First-principles data

Within MACE-MPA-0 (machine-learned potential), ordered Mg₀.₅Hg₀.₅O [C2/c] is found to have a volume of 14 A^3/atom. Li₂ScInTe₄ [Fdd2] was studied in DFT-PBEsol, where its volume equals 26 A^3/atom. Within DFT (r2SCAN), KZnP [P63/mmc] is found to have a volume of 24 A^3/atom. In experiments on it, the volume is 24.48 Å³/atom (diffraction). double perovskite Ba₂MgMoO₆ was studied in DFT (LDA), where its volume equals 13 A^3/atom.